Q: What does DFT (PBE) give for Zr3PtNi2Ga3 in P-62c?
A: The lattice constant a is 6.976 Å and the lattice constant c is 7.082 Å.

Task: estimate the DFT (PBE) result for Au₄In₃Sn in Pmm2, no. 25 (+1.5% (010) biaxial strain).
Answer: lattice constant a 3.894 Å, lattice constant b 4.233 Å, lattice constant c 10.81 Å, density 11.66 g/cm³, mean distance to the nearest neighbour 2.851 Å and shortest distance from Sn to its first shell of neighbours 2.845 Å

Q: What does DFT (PBEsol) give for EuHfKO₆W in F4̄3m, no. 216 (external pressure of 3 GPa)?
A: The lattice constant a is 7.981 Å, the density is 8.483 g/cm³, the mean distance to the nearest neighbour is 2.127 Å, the shortest distance from Hf to its first shell of neighbours is 2.051 Å, the longest distance from Hf to its first shell of neighbours is 2.051 Å and the change in volume is -1.505 %.

Q: What does DFT (PBEsol) give for KHgSb in P63/mmc (-3% uniaxial strain along [1-100])?
A: The lattice constant a is 4.712 Å, the lattice constant c is 10.24 Å, the density is 5.965 g/cm³, the mean distance to the nearest neighbour is 3.063 Å, the shortest distance from Sb to its first shell of neighbours is 2.750 Å and the longest distance from Sb to its first shell of neighbours is 2.754 Å.
Measurements on unstrained KHgSb (P63/mmc) find a = 4.78, c = 10.22 Å (powder diffraction).

Q: What does DFT (PBE) give for Ga₃La₁₀Mn in P6₃/mmc, no. 194?
A: The lattice constant a is 10.16 Å and the lattice constant c is 9.691 Å.

Task: estimate the DFT (PBE) result for O₂RhS₂Sr₂ in Imm2, no. 44 (uniaxial strain ε = -1.5% along [001]).
Answer: lattice constant a 4.033 Å, lattice constant b 4.566 Å, lattice constant c 14.11 Å, density 4.785 g/cm³, mean distance to the nearest neighbour 2.279 Å and shortest distance from S to its first shell of neighbours 2.356 Å

Task: estimate the DFT (PBE) result for Lu4FeGe8 in Pmm2.
Answer: lattice constant a 3.977 Å, lattice constant b 4.090 Å and lattice constant c 15.54 Å

Q: What does DFT (PBEsol) give for MnP-type iron monophosphide (+2% (001) biaxial strain) (remark: not the ground state)?
A: The lattice constant a is 5.198 Å, the lattice constant b is 3.067 Å, the lattice constant c is 5.621 Å, the density is 6.436 g/cm³, the mean distance to the nearest neighbour is 2.213 Å and the shortest distance from Fe to its first shell of neighbours is 2.213 Å.
In the lab, FeP (orthorhombic MnP-type, Pnma) shows a = 5.197, b = 3.099, c = 5.794 Å (300 K, Pnma setting, diffraction, on the paper's own axes). In the lab, unstrained FeP (orthorhombic, Pnma) shows a density of 6.07 g/cm³.

Q: What does PBE+U give for CaMn₄Nd₃O₁₂ in Pm, no. 6?
A: The lattice constant a is 5.468 Å, the lattice constant b is 7.741 Å, the lattice constant c is 5.625 Å and the β of the conventional cell is 90.40 °.

Q: What does DFT (PBE) give for SnSiO4 in P2?
A: The lattice constant a is 5.856 Å, the lattice constant b is 5.149 Å, the lattice constant c is 9.454 Å, the density is 3.685 g/cm³, the mean distance to the nearest neighbour is 1.728 Å and the β of the conventional cell is 91.40 °.

Q: What does DFT (PBE) give for Cl₄MnNa₂ in Pbam, no. 55 (uniaxial strain ε = +3% along [001])?
A: The lattice constant a is 6.953 Å, the lattice constant b is 11.85 Å, the lattice constant c is 3.988 Å, the density is 2.453 g/cm³, the mean distance to the nearest neighbour is 2.626 Å and the shortest distance from Mn to its first shell of neighbours is 2.473 Å.
In the lab, Cl4MnNa2 (Pbam) shows a = 6.93, b = 11.86, c = 3.86 Å (diffraction, on the paper's own axes). In the lab, unstrained Cl4MnNa2 (Sr2PbO4 type, Pbam) shows a density of 2.54 g/cm³ (single crystal, X-ray density).

Q: What does DFT (PBE) give for TmTb2Co3Al8 in Immm?
A: The lattice constant a is 4.196 Å, the lattice constant b is 9.666 Å and the lattice constant c is 12.19 Å.

Task: estimate the DFT (PBEsol) result for AsPPbZn in P3m1, no. 156.
Answer: lattice constant a 4.089 Å, lattice constant c 6.828 Å, density 6.357 g/cm³ and mean distance to the nearest neighbour 2.484 Å

Q: What does DFT (PBE) give for YNbO4 in P2/c (started as P2/c)?
A: The lattice constant a is 5.133 Å, the lattice constant b is 5.487 Å, the lattice constant c is 5.339 Å, the density is 5.458 g/cm³, the mean distance to the nearest neighbour is 1.978 Å and the β of the conventional cell is 95.89 °.
As measured, YNbO4 (β-fergusonite, C2/c) has a density of 5.57 g/cm³ (calculated from cell).

Q: What does PBE+D3(BJ) give for 1T-titanium diselenide (+0.5% (0001) biaxial strain)?
A: The lattice constant a is 3.499 Å, the lattice constant c is 5.842 Å, the density is 5.518 g/cm³, the mean distance to the nearest neighbour is 2.544 Å, the shortest distance from Ti to its first shell of neighbours is 2.544 Å and the longest distance from Ti to its first shell of neighbours is 2.544 Å.
As measured, unstrained TiSe2 (CdI2 type, P-3m1) has a = 3.548, c = 5.998 Å. As measured, unstrained TiSe2 (hexagonal, P-3m1) has a density of 5.26 g/cm³.

Task: estimate the DFT (PBEsol) result for BaSrMnWO6 in F-43m (at 8 GPa).
Answer: lattice constant a 7.809 Å, density 7.807 g/cm³, mean distance to the nearest neighbour 2.102 Å, shortest distance from O to its first shell of neighbours 1.933 Å, longest distance from O to its first shell of neighbours 1.972 Å and change in volume -9.480 %